First-principles data

compound & space group & case & expt. & method & remark & result \\
\hline
ordered GaP₀.₈As₀.₂ & I4̄, tetragonal & - & - & PBEsol & without LO-TO splitting & top zone-centre optical mode 382 1/cm \\
Cd3HgS2Te2 & P3m1 & -1% uniaxial strain along [0001] & - & PBEsol & without LO-TO splitting & top zone-centre optical mode 275 1/cm \\
Mn₂OsSi & Pmmm, orthorhombic & +2.4% biaxial strain in the (100) plane & - & MACE-MPA-0 (machine-learned potential) & - & volume per atom 12.4 Å³ per atom \\
ordered In₀.₆Al₀.₄P & R3m, rhombohedral & - & - & r2SCAN & - & electron band mass 0.38 m_0 \\
ordered Ge₀.₆₂₅Si₀.₃₇₅ & Cm, monoclinic & - & - & LDA & - & calculated bandgap 0.47 eV \\
Cu2MnSnSSe3 & Cm & - & - & PBEsol & - & magnetic moment 0.59 Bohr magnetons per atom \\
Sr₂Bi₂O₇ & Imma, orthorhombic & -2.4% uniaxial strain along [001] & - & HSE06 & - & lowest zone-center optical phonon frequency (negative if imaginary) 52.79 1/cm \\
MgLa2SnO6 & R-3 & +0.8% uniaxial strain along [0001] & unstrained MgLa2SnO6 (P21/c): highest zone-centre phonon 668.6 cm⁻¹ (powder, Raman) & optPBE-vdW & without LO-TO splitting & top zone-centre optical mode 639 1/cm \\
CaAl₂Cu₄ & I4/mmm, tetragonal & on the lattice of CaMg2Cu4 & - & LDA & - & average DOS within approximately ±0.2 eV of the Fermi level 0.337 states/eV per atom \\
CaTlInBr3Cl & Cm & - & - & LDA & doubtful: it includes the strain energy of another functional's geometry & excess enthalpy over a mechanical mixture of Cm CaTlInBr₄ and Cm CaTlInCl₄ 7.265 meV atom⁻¹ \\
Ir₂B₃ & P6₃/mmc, hexagonal & - & - & SCAN & - & volume per atom 10.0 Å³ per atom \\
InAlPSb & R3m, rhombohedral & - & - & SG4 & - & volume per atom 27.0 Å³ per atom \\
GaAl₂P₃ & P3m1, trigonal & -3.6% biaxial strain in the (0001) plane, other dimensions held & - & HSE06+BSE & - & refractive index n at 589 nm with electron-hole interaction 3.192 \\
ZnInGaS₄ & I4̄, tetragonal & on the lattice of ZnInGaSe4 & - & PBEsol & without LO-TO splitting & top zone-centre optical mode 313 1/cm \\
NaIn₂GaI₄ & P2/m, monoclinic & - & - & WC & - & electron band mass 0.28 m_0 \\
ordered Sn₀.₂₅Ge₀.₇₅O₂ & C2/m, monoclinic & - & - & HSE06+BSE & - & refractive index n at 589 nm with electron-hole interaction 2.015 \\
wurtzite InP & P63mc & - & InP (F-43m): volume 25.41 Å³/atom (diffraction) & MACE-MPA-0 (machine-learned potential) & - & volume per atom 26.7 Å³ per atom \\
K2CdSiSe4 & I-4 & - & - & PBEsol & doubtful & direction-averaged hole mass m_h (harmonic mean) 0.711 m_0 \\
BeZn3S4 & P-43m & - & - & PBEsol & - & formation enthalpy -0.87 eV per atom \\
ScSb & P6₃/mmc, hexagonal & at 1 GPa & ScSb (Fm-3m) at ambient pressure: volume 25.05 Å³/atom (diffraction) & HSE06 & - & volume per atom 25.5 Å³ per atom \\
BaPdO₃ & P6₃22, hexagonal & - & - & B3PW91 & - & calculated bandgap 3.71 eV \\
Pt₃Cd & P4/mmm, tetragonal & - & - & r2SCAN & - & density ρ 18.00 g/cm^3; average nearest-neighbour interatomic distance 2.807 Å; unit cell dimension a 2.833 Å; lattice parameter c 8.019 Å; average distance from the Cd site to its 12 nearest neighbors 2.858 Å \\
Y2O2Te & I4/mmm & -0.8% biaxial strain in the (110) plane & - & B3PW91 & - & calculated min. direct gap 3.540 eV \\
CsTlIn₂Br₄ & P2/m, monoclinic & - & - & AM05 & doubtful & direction-averaged hole mass m_h (harmonic mean) 1.148 m_0 \\